Simulation summary

Formula	Space group	Case	Functional	Remark	Ionisation potential from a semi-local functional [eV]	Electron affinity Eea calculated with a semilocal XC functional [eV]	experiment
Ti3GeO8	P2/m, No. 10	(102) facet, against: GaAs	r2SCAN meta-GGA	-	7.51	5.48	-
two-layer pseudowollastonite (CaSiO3)	-	(10-1) facet, atoms: as cut, against: GaN	r2SCAN meta-GGA	-	8.04	2.58	-
wurtzite GaN	P63mc	(10-10) surface	r²SCAN+D3	-	5.99	3.57	electron affinity = 4.06 eV ((10-10) face, scanning tunnelling spectroscopy in vacuum); GaN (P63mc): ionisation energy = 7.5 eV (p-type; sum of electron affinity and band gap)
wurtsalt ZnZrN2	P3m1, No. 156	(11-20) facet	r²SCAN+D3	a learned potential puts a cut that couldn't be used 0.16 J/m² lower	4.29	1.80	-